Simulation summary

Ga$_{3}$In$_{2}$S$_{2}$ (R$\bar{3}$m, rhombohedral) by r2SCAN+D3(BJ) → enthalpy of formation -0.1 eV atom⁻¹
Ba$_{2}$GeO$_{4}$ (I4/mmm, tetragonal), +2% uniaxial strain along [001], other dimensions held by rSCAN → calculated E$_{g}$ 3.0 eV
Rh3PtAl4 (Pmmm), at 6 GPa by HSE12 → D(E) averaged from about 0.2 eV below to about 0.2 eV above E$_{F}$ 0.161 states/eV per atom
HfTi$_{2}$Fe$_{6}$Sn$_{3}$ (Immm, orthorhombic) by r2SCAN → V/N 14 Å3/atom
SrLa$_{2}$TiO$_{6}$ (R$\bar{3}$, rhombohedral) by SevenNet-0 (machine-learned potential) → bulk modulus B$_{0}$ 89 GPa
In3Al2P2As3 (R3m) by MACE-MPA-0 (machine-learned potential) → wavenumber of the lowest-lying optical phonon at the Brillouin zone centre (negative if imaginary) 35.79 1/cm
Hf$_{2}$MnRh (P4/mmm, tetragonal), +1.6% uniaxial strain along [110], other dimensions held by PBEsol (remark: without LO-TO splitting) → ω$_{max}$(Γ) 235 1/cm
TiMo$_{2}$N (P4/nmm, tetragonal) by HISS → V/N 12 Å3/atom
Hf$_{2}$MoSiC$_{4}$ (P3m1, trigonal), +2.25% uniaxial strain along [1-100] by r2SCAN → V/N 14 Å3/atom
Co2Fe3 (C2/m), -2.4% biaxial strain in the (001) plane by MEAM (force field) → V/N 11 Å3/atom
SrLaO$_{4}$ (Cm, monoclinic) by PET-OMat-S (machine-learned potential) (remark: without LO-TO splitting) → ω$_{max}$(Γ) 1026 1/cm
LuHf2NbO8 (I-4) by r2SCAN → V/N 11 Å3/atom
tetragonal rutile VO$_{2}$ by MACE-MPA-0 (machine-learned potential) → V/N 10 Å3/atom [experiment: volume 9.77 Å³/atom (diffraction)]
ZrNi$_{2}$Si$_{2}$ (I4/mmm, tetragonal), -1.2% biaxial strain in the (001) plane by HSE06 → D(E) averaged from about 0.2 eV below to about 0.2 eV above E$_{F}$ 0.380 states/eV per atom, strain energy E$_{s}$ 2.765 meV/atom, mean biaxial stress (tension positive) -2.930 GPa
BePd$_{2}$ (I4/mmm, tetragonal) by PBEsol → enthalpy of formation -0.5 eV atom⁻¹
TaRu$_{2}$RhAl$_{2}$ (P4mm, tetragonal) by PET-OMat-S (machine-learned potential) → wavenumber of the lowest-lying optical phonon at the Brillouin zone centre (negative if imaginary) 94.59 1/cm
AgHg2InSe4 (I-42m) by PBEsol → isotropic shear modulus μ (Hill approximation) 14.42 GPa, Young's modulus E in the Hill approximation 39.65 GPa, c$_{11}$ 63.58 GPa, c$_{12}$ 47.67 GPa, c$_{13}$ 47.43 GPa, c$_{33}$ 62.92 GPa
Co$_{3}$CuAl$_{2}$ (P4mm, tetragonal) by PBEsol → V/N 11 Å3/atom
Hf$_{2}$SnS$_{3}$Se$_{3}$ (R3, rhombohedral), on the lattice of Hf2TiS3Se3 by r2SCAN+rVV10 → wavenumber of the lowest-lying optical phonon at the Brillouin zone centre (negative if imaginary) 55.30 1/cm
FrTl$_{2}$NbSe$_{3}$S (Cm, monoclinic) by PET-MAD-S 1.6 (machine-learned potential) → enthalpy of formation -1.0 eV atom⁻¹
BaS$_{3}$ (Aea2, orthorhombic) by r2SCAN → static relative permittivity 9
Cu$_{2}$TeI$_{3}$Br$_{3}$ (P1, triclinic) by rVV10 → conduction-band effective mass 0.40 m0
tetragonal WO$_{3}$ (P4/ncc, tetragonal), +2% biaxial strain in the (001) plane by LDA (remark: doubtful: the cell's symmetry or starting geometry may have kept it from a lower structure) → calculated E$_{g}$ 0.5 eV [experiment: unstrained WO3 (monoclinic, P21/c): band gap 2.79 eV (powder, sheet-like crystals with predominant {002} facets)]
La$_{2}$Pt$_{2}$Mg (C2/m, monoclinic) by HSE06 → V/N 24 Å3/atom